Formula & Space group & Case & Theory & Result & experimental value \\
\hline
tetragonal Ta$_2$Zr$_2$GeSi & P4mm, #99 & - & PET-MAD-S 1.6 (machine-learned potential) & modulus of rigidity (Hill average) 43.99 GPa; isotropic Young's modulus in the Voigt–Reuss–Hill (VRH) scheme 120.1 GPa; elastic constant C$_{11}$ 184.2 GPa; elastic constant C$_{12}$ 171.7 GPa; elastic constant C$_{13}$ 71.07 GPa; elastic constant C$_{33}$ 348.8 GPa & - \\
TaCu2In & Fm-3m & +3% biaxial strain in the (110) plane, other dimensions held & DFT (PBEsol) & D(E) averaged from about 0.2 eV below to about 0.2 eV above E$_F$ 0.521 states/eV per atom; mean Fermi speed 3.361 10⁵ m/s; energy relative to the unstrained structure 27.75 meV per atom; average in-plane stress (tensile positive) 9.158 GPa & - \\
orthorhombic tin monosulfide & Pnma, #62 & at a pressure of 3 GPa & r2SCAN meta-GGA & computed E$_g$ (direct) 1.092 eV & SnS (orthorhombic, Pnma) at ambient pressure: smallest direct gap = 1.3 eV (approximate) \\
rhombohedral HgMn$_4$S$_2$Te$_3$ & R3m, #160 & constrained to the HgZn$_4$S$_2$Te$_3$ lattice & r²SCAN+rVV10 & magnetic moment per atom 1.99 Bohr magnetons per atom & - \\
La2Cu & P-3m1 & - & PET-OMat-S (machine-learned potential) & modulus of rigidity (Hill average) 7.73 GPa; isotropic Young's modulus in the Voigt–Reuss–Hill (VRH) scheme 21.47 GPa; elastic constant C$_{11}$ 42.02 GPa; elastic constant C$_{12}$ 23.06 GPa; elastic constant C$_{13}$ 27.09 GPa; elastic constant C$_{33}$ 56.80 GPa & - \\
defect chalcopyrite CdAl$_2$Te$_4$ & - & - & r2SCAN meta-GGA & density ρ 4.856 g/cm3; average nearest-neighbour interatomic distance 2.666 angstrom; unit-cell edge length a 6.244 angstrom; c-axis length 11.87 angstrom; Te-site bond length averaged over the 3 nearest neighbours 2.706 angstrom & density = 5.1 g/cm³ (defect chalcopyrite, structure uncertain), a = 6.01, c = 12.21 Å (powder) \\
Mg2Zn5S5Te2 & R3m & - & r2SCAN meta-GGA & CBM effective mass 0.20 mₑ & - \\
Ti3AuN & Pm-3m & +3% biaxial strain in the (001) plane & PET-OMat-S (machine-learned potential) & volume per atom 14.7 Å^3/atom & - \\
Hf2ZrAl & P4/mmm & - & HSE06 hybrid DFT & D(E) averaged from about 0.2 eV below to about 0.2 eV above E$_F$ 0.638 states/eV per atom; mean Fermi speed 3.326 10⁵ m/s & - \\
1T-TiTe2 & P-3m1 & +4.5% shear strain between [1-100] and [0001] & GW (G0W0 from PBEsol) & computed VBM–CBM gap 0.00 eV & unstrained TiTe2 (P-3m1): band gap = 0 eV (metallic, no gap) \\
rhombohedral KTlI$_2$ & R3m, #160 & - & r²SCAN+SOC & formation energy -1.27 eV/atom & - \\
chalcopyrite-type CuPN$_2$ & - & +0.75% [110] uniaxial strain & SG4 & computed E$_g$ (direct) 1.972 eV & - \\